DFT results

Task: estimate the PBEsol result for trigonal ordered Ga0.5Al0.5P (P3m1).
Answer: lattice constant a 3.846 angstrom, cell parameter along the c axis 6.333 angstrom, volumetric mass density 3.247 g/cc, avg. NN distance rNN 2.359 angstrom, minimum first-shell distance around Ga 2.360 angstrom and maximum distance from Ga to its first-shell neighbors 2.364 angstrom

Task: estimate the PET-OMAD-S (machine-learned potential) result for B2AlAs3 (I-4m2).
Answer: bulk modulus 105 GPa

Q: What does PBEsol give for zinc-blende CdS (F-43m)?
A: The Poisson's ratio νH in the Hill approximation is 0.370, the aggregate compressional wave velocity VP is 4.185 km s⁻¹, the polycrystalline shear wave velocity is 1.903 km s⁻¹ and the Debye temperature ΘD from the average sound velocity is 218.9 K.
Measurements on CdS (P63mc) find a Poisson's ratio of 0.38, a transverse speed of sound of 1.79 km/s and a Debye temperature of 215 K (from elastic constants, low-temperature limit, T = 0). Measurements on CdS (hexagonal, point group 6mm, P63mc) find a longitudinal speed of sound of 4500 m/s (single crystal, extensional mode).

Task: estimate the PET-OMAD-S (machine-learned potential) result for tetragonal YTlSe2 (I4/mcm).
Answer: c11 43.49 GPa, c12 9.65 GPa, c13 15.63 GPa, c33 93.31 GPa and c44 -72.49 GPa

Q: What does PET-OMAD-S (machine-learned potential) give for In3As2Sb (I-4m2)?
A: The c44 is 29.39 GPa, the Poisson's ratio νH in the Hill approximation is 0.302, the empirically predicted hardness HV is 3.294 GPa, the aggregate compressional wave velocity VP is 3.700 km s⁻¹, the polycrystalline shear wave velocity is 1.969 km s⁻¹ and the Debye temperature ΘD from the average sound velocity is 210.1 K.

Q: What does PET-OMat-S (machine-learned potential) give for cubic Li2NaSb (Fm-3m)?
A: The lattice thermal conductivity at 300 K, averaged over x, y and z is 3.375 W/mK and the direction-averaged lattice contribution to the thermal conductivity at 300 K with every element isotopically pure is 3.451 W/mK.

Task: estimate the rigid-ion Morse (force field) result for cubic MgSr3O4 (Pm-3m).
Answer: volume 15.6 Å^3/atom

Task: estimate the PBEsol result for trigonal Cu3Pt2 (P-3m1).
Answer: lowest optical-branch frequency at the BZ center (negative for an imaginary mode) 94.78 1/cm

Q: What does GW (G0W0@PBEsol) give for NaCl-type calcium selenide (biaxial ε∥ = -1%, (001) plane)?
A: The calculated minimum direct band gap is 4.500 eV.
Experimentally, unstrained CaSe (Fm-3m) has a smallest direct gap of 4.9 eV (at an unstated temperature).

Task: estimate the PET-OMat-S (machine-learned potential) result for RhCuAg2 (P4/mmm).
Answer: E_form 0.20 eV/atom

Task: estimate the PBE result for L12 scandium trialuminide.
Answer: volume 17.3 Å^3/atom

Task: estimate the PET-OMAD-S (machine-learned potential) result for CrB-type CaSi (Cmcm) (+1.6% biaxial strain in the (001) plane) (remark: without LO-TO splitting).
Answer: highest phonon wavenumber at q = 0 (without LO–TO splitting) 382 1/cm
Experimentally, CaSi (Cmcm) has a highest zone-centre phonon of 355.9 cm⁻¹ (film, micro-Raman at room temperature).